Calculated properties

| crystal | space group | case | experiment | theory | remark | theoretical E_gap [eV] |
|---|---|---|---|---|---|---|
| Pt3NiO8 | P-3m1, no. 164 | biaxial ε_∥ = +2.25%, (0001) plane | - | LDA | - | 0.5 |
| ZnCd3Mg2S6 | P2/m, no. 10 | - | - | HSE06@PBE | - | 1.1 |
| BaClI | C2/m, no. 12 | - | - | rev-vdW-DF2 | - | 4.3 |
| Zr4Se2TeS5 | Cm, no. 8 | - | - | optB88-vdW | - | 0.4 |
| Ni7W | I4/mmm, no. 139 | - | - | HSE06 | - | 0.0 |
| PoBiBr | P3m1, no. 156 | ε = +3% along [11-20], all other strain components zero | - | HSE06+D3 | - | 1.2 |
| AuKPSe3 | C2/m, no. 12 | ε_[100] = +1.2%, uniaxial | unstrained AuKPSe3 (C2/m): band gap = 1.93 eV (powder, 295 K, diffuse reflectance absorption edge) | r²SCAN | - | 1.3 |
| AuMgSb | F-43m, no. 216 | biaxial ε_∥ = +2%, (001) plane | - | r²SCAN | - | 0.0 |
| Nb7Ta2 | C2/m, no. 12 | at 6 gigapascals | - | HSE06 | - | 0.0 |
| Ce2O2Cl5 | Cmmm | -2.25% biaxial strain in the (010) plane, other dimensions held | - | r²SCAN | - | 0.0 |
| Ni5Mn | Imm2, no. 44 | - | - | PBEsol | not the ground state | 0.0 |
| TaMo2VS8 | P3m1, no. 156 | - | - | r²SCAN | - | 0.0 |
| V5Se2 | I4/mmm | +4.5% shear strain between [100] and [001] | - | HSE06+D3(BJ) | - | 0.0 |
| CuAl2O4 | Fd-3m | -1% uniaxial strain along [001] | - | r2SCAN+SOC | - | 0.0 |
| Zn2PdK2Cl8 | C2/m, no. 12 | - | - | r2SCANh | - | 3.0 |
| AuPd2Ta | I4/mmm, no. 139 | - | - | HISS | - | 0.0 |
| PbVHf2 | P4/mmm, no. 123 | - | - | revTPSS | - | 0.0 |
| Ag5Al4 | P-1 | +1.5% uniaxial strain along [001] | - | r²SCAN | - | 0.0 |
| SO3 | P21/c, no. 14 | - | - | DD-r2SCANH | - | 10.1 |
| GaSF | Amm2, no. 38 | - | - | HSE06+D3 | - | 3.4 |
| C26H16O2 | P21/c, no. 14 | +3% equibiaxial strain in (010), other strain components zero | - | HSE06+D3(BJ) | doubtful: the cell isn't fully relaxed | 2.7 |
| Ag4Cu4Co | I4/mmm, no. 139 | - | - | HISS | not the ground state | 0.0 |
| gamma-InSe | R3m | -2.4% biaxial strain in the (10-10) plane | unstrained InSe (γ, R3m): band gap = 1.25 eV (single crystal, 298 K, PL peak energy, exfoliated multilayer flake about 20 nm thick, photoluminescence) | TASK | - | 1.5 |
| GeH4 | I-43m, no. 217 | - | - | rev-vdW-DF2 | - | 6.1 |
| CrPTe3 | C2/m, no. 12 | biaxial ε_∥ = -2%, (001) plane | - | rev-vdW-DF2 | - | 0.0 |
| CrO2 | R3m | - | - | rev-vdW-DF2 | doubtful: the gap is so narrow that the bands may be crossed or inverted | 0.1 |
| PdNiCa2O6 | R-3, no. 148 | R-3-type order, 0% pairs of dissimilar atoms | - | PBEsol | - | 0.6 |
| Zr3Co3Zn2Hg | Amm2 | - | - | HISS | - | 0.0 |
| Ge2Sn3ZnO6 | P4mm, no. 99 | at 1 gigapascals | - | HSE06 | - | 1.1 |
| V2NbTiN4 | P4/mmm, no. 123 | in the ZrNbV2N4 lattice | - | HSE06 | - | 0.0 |
| PtZnLa2O6 | C2/m, no. 12 | - | - | evGW0@PBEsol | - | 3.4 |
| AlLa3O6 | R-3, no. 148 | at 9 gigapascals | - | B3LYP | - | 5.8 |